Simulation summary

In₃PSb₂ (space group #44); DFT-PBEsol; volume 31.3 Å³/atom
W4S3Se5 (space group Cm), -1.5% biaxial strain in the (100) plane; PBE+D3(BJ); calculated smallest direct gap 1.166 eV
Sr₂FeOsO₆ (space group #225), -1.5% biaxial strain in the (111) plane; PET-OMat-S (machine-learned potential); energy relative to the unstrained cell 4.775 meV/atom; mean in-plane stress, positive in tension -4.150 GPa
Ta₃NbC₄ (space group #65), -1% uniaxial strain along [010]; revTPSS; density of states within about 0.2 eV of the Fermi level 0.329 states/eV per atom
TiS (space group P63/mmc), +2.25% biaxial strain in the (0001) plane, other dimensions held; DFT (LDA) (remark: without LO-TO splitting); top optical phonon 351 cm-1
ZrPtS2Se2 (space group P2/m); r2SCAN+D3(BJ)-ATM; mean electron mass 0.42 m_e
InTaC₂ (space group #186), on the lattice of InVC2; DFT-PBEsol (remark: doubtful); mean electronic relative permittivity 13.15; long-wavelength refractive index (mean over directions) 3.627
ZrSe₂ (space group #164), -2% uniaxial strain along [1-100]; DFT (LDA); calculated band gap 0.00 eV; vs experimental value: unstrained ZrSe2 (1T, P-3m1): band gap 1.1 eV
NaNbO2 (space group R-3m); PW91 (remark: doubtful: it includes the strain energy of another functional's geometry); energy relative to the P3m1 structure -373.7 meV/atom
Ta2HfNbCo6Ga2 (space group P3m1); DFT-r2SCAN (remark: doubtful: it includes the strain energy of another functional's geometry); energy of formation -0.21 eV/atom
GaAl₂B₃As₆ (space group #156); MACE-MPA-0 (machine-learned potential); volume 18.6 Å³/atom
Sc₃Ta₃Al₂N₂ (space group #38); DFT-PBEsol; volume 15.3 Å³/atom
InGaAl₂Sb₄ (space group #115), +1% uniaxial strain along [110]; PBE+D3(BJ) (remark: doubtful: the gap is so narrow that the bands may be inverted); hole mass (harmonic mean over directions) 0.053 m_e
InGaAsSb (space group P3m1), +1% biaxial strain in the (0001) plane; DFT-PBE; density of states within about 0.2 eV of the Fermi level 0.118 states/eV per atom; energy relative to the unstrained cell 1.611 meV/atom; mean in-plane stress, positive in tension 0.882 GPa
Mg₆SeTe₅ (space group #8); PET-MAD-S 1.6 (machine-learned potential) (remark: without LO-TO splitting); top optical phonon 289 cm-1
Mg₂CdZn₅Se₈ (space group #160), on the lattice of Mg2CdZn5S8; DFT-PBE; mean electron mass 0.13 m_e
SnGeTe2 (space group C2/m); HSE06@PBE (remark: doubtful: the step to a band edge, which was taken from another method's bands, may not hold here); calculated smallest direct gap 0.490 eV
LaY3O6 (space group R32), R3 order with 38% unlike pairs; DFT-PBEsol; energy of formation -3.58 eV/atom
LaMn2Ag3 (space group P6/mmm); WC; net moment 1.19 μB/atom
SrAl4 (space group I4/mmm), +0.8% biaxial strain in the (100) plane; DFT (LDA); lowest optical phonon at the zone centre (negative if imaginary) 58.53 cm⁻¹
Zn₄SSeTe₂ (space group #6); revPBE+D3(BJ); energy of formation -0.49 eV/atom
FeCl₂ (space group #12), +3% biaxial strain in the (001) plane; rSCAN (remark: not the ground state); net moment 0.00 μB/atom; vs experimental value: unstrained FeCl2 (R-3m): saturation moment per atom 1.467 μB (single crystal, in a saturating field, 4.2 K, saturation magnetisation above the metamagnetic transition)
TlSbTe₂ (space group #166); DFT-PBEsol (remark: without LO-TO splitting); top optical phonon 138 cm-1
Ta₃Ti₂V₂C₇ (space group #166), +0.75% biaxial strain in the (11-20) plane; DFT-PBEsol; lattice constant c 52.46 Å; density 9.633 g/cm³; mean distance to the nearest neighbour 2.149 Å; shortest distance from C to its first shell of neighbours 2.106 Å; longest distance from C to its first shell of neighbours 2.207 Å; strain normal to the (11-20) plane -0.415 %